DFT results

ordered ZnSn₀.₅Ge₀.₅N₂ [Pmn2₁] (+2.25% (010) biaxial strain) was studied in r2SCAN meta-GGA, where its V/N equals 12.7 Å³ per atom.
Sr₆Pt₂Au [P3̄1m] (-1.2% (0001) biaxial strain) was studied in DFT (PBEsol), where its V/N equals 37.0 Å³ per atom.
Within r2SCAN meta-GGA, ordered CoAl₀.₅In₀.₅O₄ [P1̄] (ferromagnetic (010) planes stacked antiferromagnetically) is found to have a V/N of 9.8 Å³ per atom.
Within rev-vdW-DF2, TiTe₃ [P2₁/m] is found to have a V/N of 26.9 Å³ per atom.
Experimentally, unstrained PbO2 (Pbcn) has a volume of 13.49 Å³/atom (diffraction). alpha-PbO2 [Pbcn] (-1.6% uniaxial strain along [100]) was studied in DFT-LDA (remark: doubtful: it relaxed to a cell whose proportions differ from the given one's by over 8%), where its V/N equals 13.1 Å³ per atom.
Pb₂Ge₃C [Cm] (at 2 GPa) was studied in DFT (PBEsol), where its V/N equals 23.0 Å³ per atom.
Within r2SCAN meta-GGA, RuSi₃O₈ [Immm] is found to have a V/N of 8.5 Å³ per atom.
Na₃PSe₄ [Pmn2₁] was studied in HSE06 hybrid DFT, where its V/N equals 30.2 Å³ per atom.
Within HSE06 hybrid DFT, Au7Ni2 [P-31m] (-0.5% uniaxial strain along [1-100]) is found to have a V/N of 16.1 Å³ per atom.
Within GFN1-xTB (tight binding), Zr2S [P63/mmc] (at 2.5 GPa) is found to have a V/N of 23.4 Å³ per atom.
Within DFT (PBEsol), Co₅NiCu₄ [P3m1] is found to have a V/N of 10.8 Å³ per atom.
Cu2Sn3Pb [Pn-3m] was studied in HISS, where its V/N equals 22.9 Å³ per atom.
Within r2SCAN meta-GGA, Ba₂NiP₂ [I4/mmm] (at 3 GPa) is found to have a V/N of 29.5 Å³ per atom.
Within HSE06 hybrid DFT, Sc₂TeN [P4/mmm] is found to have a V/N of 18.8 Å³ per atom.
ordered Ba₁.₅Sr₁.₂₅Ca₀.₂₅Mg [C2/m] (+2% (010) biaxial strain) was studied in DFT (PBEsol), where its V/N equals 46.4 Å³ per atom.
LaCoIr [Imma] (at 20 GPa) was studied in r2SCAN+SOC, where its V/N equals 15.7 Å³ per atom.